DFT results

Q: What does PBEsol give for B7N4Sb3 (I-4m2)?
A: The calculated band gap is 0.0 eV.

Q: What does r²SCANh give for ordered AlP0.5As0.5 (P3m1) (+2.4% (0001) biaxial strain)?
A: The calculated direct gap Eg,dir is 2.567 eV, the E(ε) − E(0) is 14.23 meV atom⁻¹ and the average in-plane stress (tensile positive) is 4.328 GPa.

Task: estimate the HSE06 result for RaInO6I (P312).
Answer: calculated direct gap Eg,dir 4.066 eV

Q: What does PET-OMat-S (machine-learned potential) give for AgIr2CuAl4 (P4mm)?
A: The C44 is 32.52 GPa, the polycrystalline Poisson's ratio ν (Hill average) is 0.356, the isotropic aggregate VP is 4.496 km/s, the shear sound speed (polycrystalline) is 2.128 km/s and the θD from elastic constants is 293.1 K.

Q: What does r2SCAN give for monoclinic Ga2Se3 (+1.6% biaxial (001) strain at constant perpendicular cell length)?
A: The lowest ω_opt(Γ) (< 0 if imaginary) is 55.27 cm^-1, the one-third of the trace of the high-frequency dielectric tensor is 6.810 and the zero-frequency electronic refractive index (directional average) is 2.610.
As measured, unstrained Ga2Se3 (F-43m) has a refractive index of 2.7 (Wemple-DiDomenico fit to the index from reflectance below the gap). As measured, unstrained Ga2Se3 (phase not stated) has an electronic permittivity of 8.9.

Task: estimate the r2SCAN result for Na3Sr3Zn3Bi2As (Imm2).
Answer: volume 28 Å3/atom

Q: What does HSE06 give for BeCd4SeTe4 (Imm2) (remark: without LO-TO splitting)?
A: The highest optical phonon frequency at Γ is 423 cm^-1.

Task: estimate the PBE0 result for Cd2Hg2SeTe3 (Pmm2).
Answer: volume 34 Å3/atom

Task: estimate the r2SCAN result for Al6As5Sb (C222) (remark: doubtful).
Answer: electron effective mass 0.25 mₑ

Task: estimate the r2SCAN result for Li2GeSSe2 (Cmc2_1).
Answer: E_f -0.9 eV atom⁻¹

Q: What does OFR2 give for C15 Laves phase BaPd2 (Fd-3m)?
A: The N(E) within ~0.2 eV of EF is 0.262 states/eV per atom.

Q: What does HSE06 give for Al2BP3 (I-4m2) (shear strain of +6.75% between the [110] and [001] directions)?
A: The calculated direct gap Eg,dir is 1.773 eV.

Q: What does HSE06 give for Sr2MnO3 (Immm) (uniaxial strain ∥ [010]: -0.5%)?
A: The N(E) within ~0.2 eV of EF is 0.080 states/eV per atom, the electron spin polarization in an energy window around EF is -4.80 %, the E(ε) − E(0) is 0.256 meV atom⁻¹ and the σ (uniaxial, tension positive) is -1.048 GPa.

Task: estimate the rev-vdW-DF2 result for Zr2PdAl3 (R-3m) (remark: without LO-TO splitting).
Answer: highest optical phonon frequency at Γ 443 cm^-1

Q: What does r2SCAN give for LiCuIn2Te3Se (Cm) (remark: doubtful)?
A: The electron effective mass is 0.11 mₑ.

Task: estimate the r2SCAN result for ordered TaIn0.5Al0.5 (I-4m2) (with the lattice vectors of Zr2InAl).
Answer: ρ0λ within the basal plane 21.20 10⁻¹⁶ Ω m² and ρλ along the c-axis 7.589 10⁻¹⁶ Ω m²